First-principles data

We ran r2SCAN+rVV10 on the cesium iridium oxide Cs$_8$Ir$_3$O$_8$ (space group C2/m) and found that its cell volume per atom is 26.8 Å3/atom. When monoclinic RbK2UTe4 (space group P2/m) is calculated with r2SCAN+rVV10, the cell volume per atom is 39.7 Å3/atom. We ran r2SCAN+rVV10 on the potassium thallium telluride KTlTe$_5$ (space group Cm) and found that its cell volume per atom is 35.8 Å3/atom. When WFeNi$_{14}$ intermetallic (space group P4/mmm) is calculated with DFT (r2SCAN), the cell volume per atom is 10.9 Å3/atom. When As1 Li2 O1 Y1 (space group P4/mmm) is calculated with DFT (r2SCAN), the cell volume per atom is 15.3 Å3/atom. We ran DFT (r2SCAN) on BaIn2O4 (space group Pnma) and found that its cell volume per atom is 14.2 Å3/atom. In experiments on BaIn2O4 (P21/c), the volume is 14.68 Å³/atom (diffraction). When ordered Mg$_{0.5}$Zn$_{0.5}$GeO$_3$ (space group C2/c) is calculated with DFT (r2SCAN), the cell volume per atom is 11.1 Å3/atom. We ran DFT (r2SCAN) on Y2PtCu (space group Pmc21) and found that its cell volume per atom is 21.9 Å3/atom. We ran DFT (r2SCAN) on MnFeSn intermetallic (space group Cmcm) and found that its cell volume per atom is 16.0 Å3/atom. We ran DFT (r2SCAN) on the beryllium tungsten oxide Be$_4$WO$_7$ (space group F-43m) and found that its cell volume per atom is 9.1 Å3/atom. When Mg3Rh2Al7 (space group C2/c) is calculated with DFT (r2SCAN), the cell volume per atom is 17.7 Å3/atom. We ran DFT (r2SCAN) on TiVIr$_2$ intermetallic (space group Amm2) and found that its cell volume per atom is 14.3 Å3/atom. When the cesium lithium calcium iodide Cs$_2$LiCaI$_5$ (space group Cmc2$_1$) is calculated with r2SCAN+rVV10, the cell volume per atom is 43.5 Å3/atom. We ran DFT (r2SCAN) on ordered NiRhAs$_{0.5}$P$_{0.5}$ (space group P4mm) and found that its cell volume per atom is 12.5 Å3/atom. When Ba4 I2 Pd1 S1 (space group P2/m) is calculated with r2SCAN+rVV10, the cell volume per atom is 38.6 Å3/atom. We ran DFT (r2SCAN) on the lanthanum yttrium iridium germanide La$_2$YIr$_4$Ge$_3$ (space group P-4m2) and found that its cell volume per atom is 19.9 Å3/atom. We ran r2SCAN+U on the cesium chromium titanium oxide CsCr$_2$TiO$_8$ (space group C2/m) and found that its cell volume per atom is 17.4 Å3/atom. When Fe2CoAlC (space group P4/mmm) is calculated with DFT (r2SCAN), the cell volume per atom is 10.8 Å3/atom. We ran DFT (r2SCAN) on the calcium palladium phosphide Ca$_2$Pd$_{12}$P$_7$ (space group P-3) and found that its cell volume per atom is 15.6 Å3/atom. When Au$_6$ZnGa intermetallic (space group P-1) is calculated with DFT (r2SCAN), the cell volume per atom is 17.8 Å3/atom. When Cr2 O14 P4 Ra1 (space group P-1) is calculated with r2SCAN+U, the cell volume per atom is 13.5 Å3/atom. We ran DFT (r2SCAN) on Zr$_4$AuIn$_3$ intermetallic (space group P4/mmm) and found that its cell volume per atom is 21.3 Å3/atom. When K3Se2S (space group P-62m) is calculated with r2SCAN+rVV10, the cell volume per atom is 32.4 Å3/atom. When CrSb(SeO3)4 (space group P21/c) is calculated with r2SCAN+U, the cell volume per atom is 14.4 Å3/atom.